Formula	Symmetry	Theory	V/N [Å3/atom]	experiment
BaTm2S4	Pnma	r2SCAN	24.9	-
KBiF6	P4_2/mcm	r2SCAN+rVV10	16.9	KBiF6 (P-4c2): volume 17.33 Å³/atom (diffraction)
BaNi4TlAs4	Cmmm	r2SCAN	19.9	-
Hf24MnGe15	Imm2	r2SCAN	18.8	-
Bi2SeS2	R-3m	r2SCAN+rVV10	27.2	-
Hg8Cd7SnO16	C2/m	HSE06	16.5	-
Ru2SiB2	Cmmm	r2SCAN	10.2	-
Sc7Au2Te2	Imm2	r2SCAN	23.1	-